Calculated properties

When Ca3PbSe4 (space group R-3m) is calculated with DFT-HSE06, the volume is 27 Å³/atom.
When Ti3HSiO (space group Cmcm) is calculated with DFT-r2SCAN, the volume is 11 Å³/atom.
When Mg2AlO2(BO3) (space group Pbam) (no spin) is calculated with DFT-r2SCAN, the volume is 9 Å³/atom.
We ran DFT-r2SCAN on SrAu5Zn (space group Imm2) and found that its volume is 20 Å³/atom.
We ran r2SCAN+rVV10 on Sc5Sb2Te (space group Pnma) and found that its volume is 23 Å³/atom.
When Mn2Fe3Al4 (space group P1) is calculated with DFT-r2SCAN, the volume is 13 Å³/atom.
When VFe3Al2 (space group P-3m1) is calculated with DFT-r2SCAN, the volume is 12 Å³/atom.
We ran DFT-r2SCAN on LaAl3O6 (space group C2/c) and found that its volume is 13 Å³/atom.
When Mg2Pd10H (space group Cmm2) is calculated with DFT-r2SCAN, the volume is 16 Å³/atom.
When Li10SiP2S12 (space group P42mc) is calculated with DFT-HSE06, the volume is 19 Å³/atom.
When Ba3Fe10SnO20 (space group C2/m) is calculated with DFT-r2SCAN, the volume is 14 Å³/atom.
When vysotskite (PdS) (space group P42/m) is calculated with HSEsol, the volume is 17 Å³/atom. Experiment gives PdS (P42/m) a volume of 17.08 Å³/atom (diffraction).
When CsLaZnTe3 (space group Cmcm) is calculated with HSEsol, the volume is 38 Å³/atom. Experimentally, it has a volume of 37.97 Å³/atom (153 K, diffraction).
When LaPtAl (space group Pnma) is calculated with DFT-r2SCAN, the volume is 22 Å³/atom.
We ran DFT-PBEsol on BiCo2O6 (space group P-31m) and found that its volume is 11 Å³/atom.
When La3SbO7 (space group Cmcm) is calculated with r2SCANh, the volume is 15 Å³/atom.
When Ca17MgGa18Se18S27 (space group P3m1) is calculated with vdW-DF-cx, the volume is 24 Å³/atom.
When AgBiO3 (space group R-3) is calculated with DFT-r2SCAN, the volume is 15 Å³/atom. In the lab, AgBiO3 (R-3) shows a volume of 14.81 Å³/atom (diffraction).
When Cu3GaSe4 (space group I-42m) is calculated with DFT-r2SCAN, the volume is 21 Å³/atom.
We ran DFT-r2SCAN on Fe4Ge (space group I4/m) and found that its volume is 12 Å³/atom.
We ran optB86b-vdW on BTe (space group P63/mmc) and found that its volume is 21 Å³/atom.
When LaInO (space group P4/nmm) is calculated with r2SCAN+rVV10, the volume is 24 Å³/atom.
When La2OSe2 (space group P21/c) is calculated with DFT-r2SCAN, the volume is 25 Å³/atom.
When EuZnGe (space group P63/mmc) is calculated with r2SCAN+rVV10, the volume is 22 Å³/atom.